First-principles data

SmRh<sub>2</sub> (Fd-3m, #227) / HSE06+D3 (remark: 4f moments left out) / net moment: 0.0 μB per atom [observed: saturation moment per atom = 0.177 μB (cubic Laves)]
B2 YAg / BLYP / lattice constant a: 3.695 Å [observed: a = 3.62 Å (CsCl type, 298 K)]
tetraindium tritelluride (Pnnm, #58) / PBE / volume: 34 Å³ per atom [observed: volume = 31.62 Å³/atom (diffraction)]
YAG (Y3Al5O12) (Ia-3d) / MS2 / computed band gap: 4.9 eV [observed: band gap = 6.6 eV (garnet)]
potassium hexaboride (Pm-3m, #221) / HSEsol / computed band gap: 0.0 eV
tetragonal thallium monoselenide (I4/mcm, #140) / SCAN / longitudinal speed of sound: 2.34 km/s / transverse speed of sound: 1.24 km/s / Debye temperature: 132 K [observed: Debye temperature = 180 K (tetragonal)]
β-cadmium diphosphide (P4<sub>3</sub>2<sub>1</sub>2, #96) / PBEsol / volume: 23 Å³ per atom [observed: volume = 23.04 Å³/atom (diffraction)]
CsTmZnTe3 (Cmcm) / LAK / volume: 38 Å³ per atom [observed: volume = 34.86 Å³/atom (153 K, diffraction)]